Calculated properties

N6 Sr1 (010) surface [Fddd], 14.4 Å thick layer
functional: MGGAC
ionisation energy: 6.00 eV

InMnGaF6 [P312], (11-20) surface, 8.1 Å film
functional: HISS
ionisation energy: 7.38 eV

Ca2 O4 Zr1 (100) surface [Pbam], 14.2 Å thick layer
functional: HISS
ionisation energy: 7.22 eV

chalcopyrite CuBSe2 [I-42d], (110) surface, 5.6 Å film
functional: r²SCAN
ionisation energy: 5.53 eV

Cu1 I1 [P-3m1], isolated sheet, layer count 1
functional: SCAN
ionisation energy: 4.95 eV
lab value: Cu1 I1 (F-43m): ionisation energy 6 eV (photoemission threshold)

Cd3 S4 Zn1 (11-20) surface [R3m], 4.0 Å thick layer
functional: GGA-PBEsol
ionisation energy: 6.02 eV

Ga1 S2 [P-1], isolated sheet, 3-layer-thick film
functional: r²SCAN+D3(BJ)
ionisation energy: 5.33 eV

HgTlCl [P4/nmm], (100) surface, 8.7 Å film
functional: r²SCAN+SOC
ionisation energy: 5.29 eV

orthorhombic Sb2Se3, isolated sheet, 2-layer-thick film
functional: HSE06@PBE
ionisation energy: 5.31 eV
lab value: Sb2Se3 (orthorhombic, Pbnm setting, Pnma): ionisation energy 5.13 eV ((100) face, XPS valence band edge and secondary electron cut-off)

beta-NaFeO2-type MgSnN2 (100) surface, 8.9 Å thick layer
functional: r²SCAN
ionisation energy: 4.85 eV

Al2 As4 B1 In1 (11-20) surface [R3m], 9.8 Å thick layer
functional: DFT-LDA
ionisation energy: 4.89 eV

Cs2 F5 O1 Sb1 (100) surface [I4mm], 6.3 Å thick layer
functional: HISS
ionisation energy: 7.81 eV

Hg1 Mg2 Se4 Zn1 (100) surface [I-42m], 14.8 Å thick layer
functional: HSE
ionisation energy: 6.11 eV

Rb1 Sb1 Sr1 (100) surface [P4/nmm], 11.2 Å thick layer
functional: r²SCAN
ionisation energy: 3.07 eV

S6 Sn2 Zr1 [P-31m], isolated sheet, 3-layer-thick film
functional: rVV10
remark: doubtful: the cells may differ in a second way, such as a distortion that only some of them made, so their differences needn't come from the stated change
ionisation energy: 6.59 eV

α-PbO2-type TiO2 (110) surface, 3.5 Å thick layer
functional: HSE
ionisation energy: 8.73 eV
lab value: TiO2 (P42/mnm): ionisation energy 8 eV ((110) face)

LaAuS2 [C2/m], (010) surface, 6.9 Å film
functional: PBEsol+D3(BJ)
ionisation energy: 4.57 eV

Cd1 Sn4 Te5 (100) surface [I4/m], 9.8 Å thick layer
functional: HSE
ionisation energy: 4.28 eV

Al2 Ba1 Si2 (101) surface [I4/mmm], 4.0 Å thick layer
functional: r²SCAN
ionisation energy: 4.66 eV

O4 Sr1 Te1 (001) surface [C2/c], 4.1 Å thick layer
functional: HSE03
ionisation energy: 6.73 eV

GeSi5 [P2/c], (001) surface, 12.3 Å film, hydrogen-capped
functional: DFT-LDA
ionisation energy: 5.12 eV

Hf3Ti2Se10, sheet
functional: HSE
ionisation energy: 5.83 eV

S2 Sb1 [C2/m], isolated sheet, layer count 1
functional: TM
ionisation energy: 4.85 eV

N2 O1 Ti2 (010) surface [Cmc21], 9.0 Å thick layer
functional: GGA-PBEsol
ionisation energy: 4.72 eV

RbNbCl6 [R-3], (11-20) surface, 14.1 Å film
functional: N12-SX
ionisation energy: 8.34 eV

Cu1 K2 O2, slab model of the (110) surface, ~11 Å thick, indexed on the ordered crystal's axes, outermost Cu replaced by Ni
functional: r²SCAN
ionisation energy: 3.98 eV

NaSrAs [F-43m], (110) surface, 7.6 Å film
functional: rVV10
ionisation energy: 3.77 eV

As2 Hf1 Mg1, slab model of the (11-20) surface, ~8 Å thick, indexed on the ordered crystal's axes, outermost As replaced by P
functional: r²SCAN
ionisation energy: 4.31 eV

Au1 La1 O3 (100) surface [P21/m], 11.4 Å thick layer
functional: r²SCAN
ionisation energy: 4.39 eV

Cd4 S5 Zn1, slab model of the (010) surface, ~10 Å thick ({110} of the parent cubic lattice)
functional: TASK
ionisation energy: 6.23 eV

Rb1 Sc1 Te2 (11-20) surface [P63/mmc], 4.3 Å thick layer
functional: GAM
ionisation energy: 4.63 eV

CdHg4SSe4 [Imm2], (010) surface, 8.6 Å film
functional: r²SCAN+D4
ionisation energy: 5.63 eV